Zr2NbB4 in No. 71 | HSE06 | computed bandgap 0.0 eV
MnAl2Si in No. 194 | r2SCAN | E_form -0.2 eV atom⁻¹
Pd2Cd in C2/m | r2SCAN | E_form -0.4 eV atom⁻¹
Y2MnFe3Ge4 in No. 21 | r2SCAN | N(E) within ~0.2 eV of EF 0.552 states/eV per atom | spin polarisation of the electronic states near the Fermi level -4.01 % | max. atomic spin moment ms 3.150 μ_B
RbZn2I5 in No. 5 | M05-2X | computed direct band gap 6.661 eV
Zn2LuSbO6 in No. 12 | r2SCAN | mean atomic volume 12 Å^3/atom
D019 Ti3In in P63/mmc, -0.5% uniaxial strain along [1-100] | PBEsol | computed bandgap 0.0 eV
Hf2Rh2Zn in Immm | r2SCAN | N(E) within ~0.2 eV of EF 0.676 states/eV per atom
CaPb2Nb3O9 in P-3m1 | MACE-MPA-0 (machine-learned potential) | C11 223.4 GPa | C12 158.8 GPa | C13 155.3 GPa | C33 211.9 GPa | C44 34.51 GPa
Hf2ZrSnS8 in No. 1, P1 ordering | N12 | hole effective mass mh* harmonically averaged over directions 0.855 m_e
HfSe3 in No. 11, (001) plane strained biaxially by -2% | r²SCAN+D3(BJ) | computed bandgap 0.2 eV [lab value: unstrained HfSe3 (ZrSe3 type, P21/m): optical gap 1.02 eV (diffuse reflectance spectroscopy)]
Mg2TiO4 in No. 74, (010) plane strained biaxially by -2.4% | r²SCAN0 | computed bandgap 6.2 eV
ordered Bi2S1.5Te1.5 in No. 8, (0001) plane strained biaxially by -3% | LDA | computed direct band gap 0.518 eV [lab value: unstrained Bi2S1.5Te1.5 (alloy, R-3m): band gap 0.2 eV (ARPES at 10-80 K)]
Cd3Hg2Zn3S8 in No. 156 | PBEsol | hole effective mass mh* harmonically averaged over directions 0.272 m_e
C2H18HgN2O12S2 in No. 2, P = 1 GPa | DD-RSH-CAM+SOC | computed direct band gap 8.560 eV
TaRh2Al5 in No. 139 | PET-OMat-S (machine-learned potential) | C44 90.59 GPa | ν_VRH 0.267 | polycrystalline longitudinal elastic wave velocity vl 5.851 km/s | aggregate shear-wave velocity VS 3.298 km/s | Debye temperature from elastic constants 442.9 K
SrGe3Te4 in No. 6, at the lattice parameters of BaGe3Te4 | SCAN0 | computed bandgap 1.7 eV
Co2ZnGa in No. 139 | PET-OMat-S (machine-learned potential) | E_form -0.1 eV atom⁻¹
Ru2NiSn in No. 123 | MACE-MPA-0 (machine-learned potential) | mean atomic volume 15 Å^3/atom
Ni3Ag3Ga2 in No. 47 | HSE06 | mean atomic volume 14 Å^3/atom
TaMoTe4 in No. 38 | rev-vdW-DF2 | N(E) within ~0.2 eV of EF 0.604 states/eV per atom
C3H20N4O10 in No. 42 | LDA | computed direct band gap 5.652 eV
Ca3HfRh8 in No. 156 | MACE-MPA-0 (machine-learned potential) | lowest zone-center optical phonon frequency (negative if imaginary) 52.18 cm⁻¹
Ca4FeNi2C5 in No. 12, (001) plane strained biaxially by +3% | PBEsol (remark: not the ground state) | longest center-to-vertex distance in the Ca coordination polyhedron 3.268 angstrom | strain perpendicular to the (001) plane -3.282 %